{"formula": "ZrMo2O8", "sg": "C2/m", "xc": "r2SCAN+rVV10", "DOS effective mass of electrons m_de [m_0]": 1.29, "minimum directional electron effective mass [m_0]": 0.66, "electron effective mass in the heaviest direction [m_0]": 3.53, "interband spacing to the next-higher band at the electron band edge [eV]": 0.53, "DOS effective mass m_d* for holes [m_0]": 4.35, "minimum eigenvalue of the hole effective-mass tensor [m_0]": 1.90}
{"formula": "sodium lanthanum magnesium hydride NaLaMgH6", "sg": "P3, No. 143", "xc": "r2SCAN+rVV10", "atomic volume [Å^3/atom]": 11}
{"formula": "cesium rhenium sulfide Cs2Re2S5", "sg": "R-3c, No. 167", "xc": "r2SCAN+rVV10 with independent particles and HSE06's gap, where absorption reaches 1 per μm", "photon energy at α = 1 × 10⁴ cm⁻¹ [eV]": 1.90}
{"formula": "titanium hydride Ti2H3", "sg": "Pn-3m, No. 224", "case": "spin-unpolarized", "xc": "r²SCAN", "formation enthalpy [eV per atom]": -0.5, "expt.": "TiH1.5 (alloy, Fm-3m): formation enthalpy -98.39 kJ/mol, or -0.4079 eV/atom (reaction calorimetry with H2 gas at 323 K)"}
{"formula": "TiRhGa intermetallic", "sg": "F-43m, No. 216", "xc": "r2SCAN, from the optical spectrum", "Drude plasma energy ħω_p [eV]": 3.90}
{"formula": "Sc16O21", "sg": "P-1", "xc": "r²SCAN", "ε_s": 20}
{"formula": "Ba2InO3Cl", "sg": "P4/nmm, No. 129", "xc": "the Bethe-Salpeter equation (on r2SCAN's bands)", "first bright exciton's total oscillator strength [per nm³]": 1.17, "singlet–triplet energy gap ΔE_ST [meV]": 57.9, "oscillator strength of the first bright exciton along its strongest polarization direction [per nm³]": 1.8, "BSE-calculated electron–hole binding energy of the lowest-lying spin-singlet exciton [eV]": 0.392, "energy of the first bright exciton relative to the lowest singlet exciton [meV]": 17, "energy difference ΔE between the first non-dark singlet state and the lowest singlet state [meV]": 17}
{"formula": "strontium nickel zinc germanide Sr6Ni2ZnGe", "sg": "Pmm2, No. 25", "xc": "r²SCAN", "net magnetic moment μ [μB per atom]": 0.0}
{"formula": "Li5CuI3Br3", "sg": "P31m, No. 157", "xc": "r2SCAN+D4", "remark": "or more", "highest hole effective mass in any crystal direction [m_0]": 50}
{"formula": "double perovskite Cs2AgInF6", "sg": "Fm-3m", "xc": "r2SCAN+rVV10", "atomic volume [Å^3/atom]": 18}
{"formula": "KTl2GaF6", "sg": "Fm-3m", "xc": "r²SCAN", "density ρ [g/cm^3]": 6.20, "crystal binding energy relative to isolated atoms [eV per atom]": 3.91}
{"formula": "Cs6Pd5Se12", "sg": "P-1", "xc": "HSE06", "theoretical minimum vertical gap between the valence and conduction bands [eV]": 1.70}